Computed values

Compound, Symmetry, Case, Method, Remark, Result, experiment
AlLiBa₂O₄, P4/mmm, -, SevenNet-0 (machine-learned potential), -, bulk elastic modulus 78 GPa, -
Al₂GaAs₃, Imm2, [100] axis strained uniaxially by -1.2%, PBEsol, doubtful, conduction-band effective mass 0.32 m₀, -
boron phosphide, P-6m2, -, HSE06, -, calculated electronic band gap 1.05 eV, "BP (F-43m): band gap 2.2 eV (powder, optical spectroscopy)"
MgMn5S3Se3, P3m1, "+3% biaxial strain in the (10-10) plane, other dimensions held", PBE, -, largest on-site spin moment 4.427 Bohr magnetons; E_strained − E_unstrained 14.95 meV atom⁻¹; ⟨σ_∥⟩ (tension positive) 3.209 GPa, -
HfSSe, P3m1, "biaxial ε_∥ = +1.5%, (0001) plane", PBE+D3(BJ), -, calculated electronic band gap 0.43 eV, -
TaNbO5, Pm, -, vdW-DF-cx, -, calculated direct band gap 2.290 eV, -
A15 vanadium-gallium, Pm-3n, -, PBEsol, -, cell parameter a 4.740 angstrom; density 6.938 g/cc; average nearest-neighbor distance 2.440 angstrom, "a = 4.819 Å (A15), density 6.64 g/cm³ (x-ray lattice parameters)"
CsCl-type RuSi, Pm-3m, +2% biaxial strain in the (001) plane, r²SCAN, -, average volume per atom 12.8 Å3/atom, -
CSi₂, Imma, -, PBE, -, density of electronic states g(E) within roughly 0.2 eV on either side of the Fermi level 0.166 states/eV per atom, -
BiInO₂, P6₃/mmc, -, PBE, -, heat of formation -0.90 eV/atom, -
Ga₆PSb₅, Cm, -, PET-OMAD-S (machine-learned potential), -, heat of formation -0.14 eV/atom, -
NbScBa₂O₆, P4/mmm, "biaxial ε_∥ = -3%, (001) plane", r²SCAN, -, average volume per atom 13.5 Å3/atom, -
B2NP, P-4m2, -, PBEsol, -, Debye temperature from elastic wave velocities 1304 K, -
Cu₆PtCo, P-6m2, -, PET-OMat-S (machine-learned potential), -, C44 40.76 GPa, -
1T-PtSSe, -, -, vdW-DF-cx, -, average volume per atom 19.2 Å3/atom, -
Ge₂As₂Te₅, P-3m1, "ordering with P-3m1 symmetry, 43% of pairs unlike", PBEsol, doubtful: it includes the strain energy of another functional's geometry, energy relative to the P-3m1 ordering with 29% unlike pairs 2.483 meV atom⁻¹, -
MoNbS₄, R3m, [1-100] axis strained uniaxially by +1.6%, PBE+D3(BJ), -, average volume per atom 17.8 Å3/atom, -
cubic potassium hexabromostannate, Fm-3m, "biaxial ε_∥ = -0.5%, (110) plane", PBE, -, density 3.535 g/cc; average nearest-neighbor distance 2.905 angstrom; shortest bond length from Sn to its first coordination sphere 2.643 angstrom; longest Sn bond length in the first coordination shell 2.645 angstrom; ε_⊥ (normal to the (110) plane) 0.401 %, unstrained K2SnBr6 (phase not stated): density 3.783 g/cm³
InBSbAs, R3m, -, revPBE, -, N(E_F) 0.381 states/eV per atom, -
MnPbCl₆, Pmma, -, LDA, -, largest on-site spin moment 3.652 Bohr magnetons, -
ZnMgO₂, R-3m, [1-100] axis strained uniaxially by +2%, PBEsol, -, calculated electronic band gap 2.43 eV, "Mg0.5Zn0.5O (alloy): band gap 4.5 eV (film, metastable solid solution)"
W₂MoO₉, Cmmm, [001] axis strained uniaxially by +3%, r2SCAN+rVV10, -, average volume per atom 15.2 Å3/atom, -
Hf2ZrNbSe8, P-4m2, -, LDA, -, calculated electronic band gap 0.00 eV, -
GaInSe₂, I4/mcm, -, LDA, -, cell parameter a 7.782 angstrom; lattice parameter c 6.210 angstrom; density 6.050 g/cc; average nearest-neighbor distance 2.591 angstrom; shortest bond length from In to its first coordination sphere 3.105 angstrom; longest In bond length in the first coordination shell 3.284 angstrom, "a = 8.051, c = 6.317 Å (X-ray diffraction)"
Al₄NbMo, P2, P = 2.5 GPa, PBE, -, density of electronic states g(E) within roughly 0.4 eV on either side of the Fermi level 0.758 states/eV per atom, -
BaCa3O4, C2/m, -, PBEsol, -, shortest bond length from Ba to its first coordination sphere 2.616 angstrom; longest Ba bond length in the first coordination shell 2.643 angstrom, -
ZnMgY₄S₈, F-43m, [111] axis strained uniaxially by -0.75%, PBEsol, -, E_strained − E_unstrained 0.359 meV atom⁻¹; uniaxial stress (tension positive) -0.601 GPa, -
AlBN₂, P-6m2, -, HSE06, -, calculated direct band gap 3.599 eV, -
VTaN₂, P3m1, "biaxial ε_∥ = -3%, (0001) plane", PBE, -, cell parameter a 3.002 angstrom; lattice parameter c 5.898 angstrom; density 9.379 g/cc; average nearest-neighbor distance 1.901 angstrom; shortest bond length from Ta to its first coordination sphere 2.013 angstrom; longest Ta bond length in the first coordination shell 2.118 angstrom, -
westerveldite (iron arsenide), -, -, MACE-MPA-0 (machine-learned potential), -, heat of formation -0.23 eV/atom, "formation enthalpy -43.51 kJ/mol (westerveldite, 298.15 K)"
nickel niobate, P4₂/mnm, -, PBEsol, -, net magnetization 0.22 μB per atom, -
boron nitride, P-6m2, "+1% uniaxial deformation along [11-20], cell otherwise fixed", LDA, -, E_strained − E_unstrained 2.455 meV atom⁻¹; uniaxial stress (tension positive) 9.271 GPa, -